Computed values

monoclinic magnesium zinc oxide Mg5ZnO6 (space group P2/m, no. 10); r2SCAN; cell length a: 5.153 Å; lattice constant b: 2.978 Å; length of lattice vector c: 7.289 Å; ρ_calc: 4.199 g/cm³; ⟨dNN⟩: 2.095 Å; angle β between the conventional lattice vectors a and c: 90.02 °
rhombohedral KIO3; PBEsol; atomic volume: 17 Å3/atom; vs experimental value: KIO3 (P1): volume = 17.76 Å³/atom (diffraction)
orthorhombic GaAl2BAs4 (space group Pmm2, no. 25); r2SCAN; atomic volume: 20 Å3/atom
trigonal HfZr2SiC4 (space group P3m1, no. 156), -1.5% (11-20) biaxial strain; r2SCAN (remark: without LO-TO splitting); highest-frequency Γ mode without LO–TO splitting: 785 cm⁻¹